Comparing methods with experiment: lattice constant a

4H-PbI2: calculated: PBE+D3(BJ) 4.555 Å; r2SCAN+D3(BJ) 4.581 Å; rVV10 4.606 Å; rev-vdW-DF2 4.567 Å | lab: 4.56 Å (4H); 4.557 Å (Cd(OH)Cl type (C27))
ErTlTe2 (R-3m): calculated: GGA-PBEsol 4.386 Å | lab: 4.43 Å (α-NaFeO2 type)
Sm3FeGaS7 (P63): calculated: GGA-PBE 9.797 Å | lab: 9.747 Å (powder XRD); 9.788 Å (293 K, diffraction)
YCuAl (P-62m): calculated: GGA-PBEsol 6.985 Å; r²SCAN 7.155 Å | lab: 7.036 Å (Fe2P type); 7.042 Å (polycrystal, X-ray powder diffraction); 7.046 Å (hexagonal ZrNiAl type, 300 K, powder XRD); 7.033 Å (Single-crystal X-ray diffraction)